First-principles data

Al₄Mo (Cm), tin at the molybdenum position (SnMo) (10-fold site), 1 in every 6 substituted | DFT-HSE06 | density of states within about 0.4 eV of the Fermi level 0.175 states/eV per atom
HfMoN (P4/nmm) | DFT-r2SCAN | density of states within about 0.4 eV of the Fermi level 0.385 states/eV per atom | shear modulus (Hill average) 158.5 GPa | Young's modulus (Hill average) 397.2 GPa | elastic constant C11 517.5 GPa | elastic constant C12 138.6 GPa | elastic constant C13 156.6 GPa
ordered Zr₀.₅Ti₀.₅NbN₂ (P3m1), oxygen at the nitrogen position (ON) (next to 3 Nb and 3 Ti), 1 in every 16 substituted | DFT-HSE06 | density of states within about 0.4 eV of the Fermi level 0.200 states/eV per atom
Mo6CoAg (Pm-3), In substituting for Ag, 1 in 4 | DFT-PBEsol | density of states within about 0.4 eV of the Fermi level 1.025 states/eV per atom | spin polarisation near the Fermi level -10.96 % | largest spin moment on one atom 0.772 μB
Hf6FeSe2 (P31m), I substituting for Se, 1 in 6 | DFT-HSE06 | density of states within about 0.4 eV of the Fermi level 0.471 states/eV per atom
Al₂O₉Sr₃Ta (P3̄m1), calcium at the strontium position (CaSr) (site 2 of 2), 1 in every 9 substituted | DFT-r2SCAN | density of states within about 0.4 eV of the Fermi level 0.342 states/eV per atom
LaV2Si2C (P4/mmm) | DFT (LDA) | density of states within about 0.4 eV of the Fermi level 0.639 states/eV per atom
Nb3Mo (Fm-3m), V substituting for Mo, 1 in 8 | DFT-r2SCAN | density of states within about 0.4 eV of the Fermi level 1.115 states/eV per atom
Pd6Sb2P (P31m), neutral Pd vacancy (12-fold site), 27-atom cell | DFT-PBEsol | density of states within about 0.4 eV of the Fermi level 0.514 states/eV per atom
WPd12In3 (P4/mmm) | DFT-PBEsol | density of states within about 0.4 eV of the Fermi level 0.537 states/eV per atom
Ti4CoPd (P4/mmm), neutral Ti vacancy (14-fold site), 24-atom cell | r2SCAN+rVV10 | density of states within about 0.4 eV of the Fermi level 0.752 states/eV per atom | spin polarisation near the Fermi level 10.82 % | net spin moment of the cell 5.186 μB | largest spin moment on one atom 1.312 μB
AuGe₃Sr₂Zn₄ (C222), lanthanum at the strontium position (LaSr), 1 in every 6 substituted | DFT-r2SCAN | density of states within about 0.4 eV of the Fermi level 0.290 states/eV per atom
MoS₈Ta₂Zr (Pmm2), neutral molybdenum-on-tantalum antisite defect (MoTa) (site 2 of 2), 24 atoms per supercell | DFT-HSE06 | density of states within about 0.4 eV of the Fermi level 0.156 states/eV per atom | spin polarisation near the Fermi level 32.85 % | net spin moment of the cell 2.018 μB | largest spin moment on one atom 0.367 μB
AgCu₃Pt₆W₂ (I4mm) | DFT-PBEsol | density of states within about 0.4 eV of the Fermi level 0.624 states/eV per atom | energy of mixing from WPt3Cu2 and WPt3Ag2 in the P4/mmm structure 13.84 meV/atom
Cu₃SbSe₄ (I4̄2m), hafnium at the antimony position (HfSb), 1 in every 4 substituted | DFT-r2SCAN | density of states within about 0.4 eV of the Fermi level 0.398 states/eV per atom
AgRuSn₄ (Fmmm) | DFT-PBEsol | density of states within about 0.4 eV of the Fermi level 0.378 states/eV per atom
L21 Co₂FeSi | DFT-r2SCAN | density of states within about 0.4 eV of the Fermi level 0.335 states/eV per atom | spin polarisation near the Fermi level -14.67 % | largest spin moment on one atom 3.091 μB; vs experiment: ordered moment = 2.6 μB (L2_1 full Heusler, for Fe, 300 K, XMCD at L2)
RhSc₃Zn₈ (Cm), neutral vacancy on the scandium sublattice (VSc) (next to 3 Rh, 1 Sc and 12 Zn), 36 atoms per supercell | DFT-r2SCAN | density of states within about 0.4 eV of the Fermi level 0.492 states/eV per atom
AlV₇ (R3̄m), germanium at the aluminum position (Ge_Al), 1 in every 4 substituted | DFT (LDA) | density of states within about 0.4 eV of the Fermi level 1.330 states/eV per atom
Ga₅MoSc₂ (I4mm), zirconium at the scandium position (ZrSc), 1 in every 8 substituted | DFT-HSE06 | density of states within about 0.4 eV of the Fermi level 0.337 states/eV per atom
Ir₆ScSi₄ (P6̄m2), neutral vacancy on the iridium sublattice (VIr) (11-fold site), 33 atoms per supercell | DFT-PBEsol | density of states within about 0.4 eV of the Fermi level 0.347 states/eV per atom
AsIn₅NPSb₂ (Pm) | DFT-r2SCAN | density of states within about 0.4 eV of the Fermi level 0.103 states/eV per atom
CoTa₂ (I4/mcm), arsenic at the cobalt position (AsCo), 1 in every 8 substituted | DFT-r2SCAN | density of states within about 0.4 eV of the Fermi level 0.847 states/eV per atom
LaMg₂Pt₂ (P2/m) | DFT-PBEsol | density of states within about 0.4 eV of the Fermi level 0.530 states/eV per atom
TaNbW2Co12 (Pmm2) | DFT-PBEsol | density of states within about 0.4 eV of the Fermi level 0.917 states/eV per atom | largest spin moment on one atom 0.000 μB
Ag₂Ba₂Sr (P4/mbm), neutral strontium-on-silver antisite defect (SrAg), 30 atoms per supercell | DFT-r2SCAN | density of states within about 0.4 eV of the Fermi level 0.870 states/eV per atom
MnGaGe (P4/nmm), Pb substituting for Ga, 1 in 8 | BEEF-vdW | density of states within about 0.4 eV of the Fermi level 0.599 states/eV per atom | spin polarisation near the Fermi level 5.28 % | largest spin moment on one atom 2.705 μB
Ca₃Pt₄Zn₇ (P1̄), aluminum at the zinc position (AlZn) (next to 3 Pt and 5 Zn), 1 in every 14 substituted | r2SCAN+SOC | density of states within about 0.4 eV of the Fermi level 0.371 states/eV per atom
PbSi3 (P-4m2) | DFT-r2SCAN | density of states within about 0.4 eV of the Fermi level 0.052 states/eV per atom
Ag₂DyIn (Fm3̄m) | OFR2 | density of states within about 0.4 eV of the Fermi level 1.412 states/eV per atom | spin polarisation near the Fermi level -71.59 % | largest spin moment on one atom 4.552 μB
InSc₂Se (R3̄m) | OFR2 | density of states within about 0.4 eV of the Fermi level 0.506 states/eV per atom
CrMo₃Ti₂V₁₀ (Pmmm) | DFT (LDA) | density of states within about 0.4 eV of the Fermi level 1.437 states/eV per atom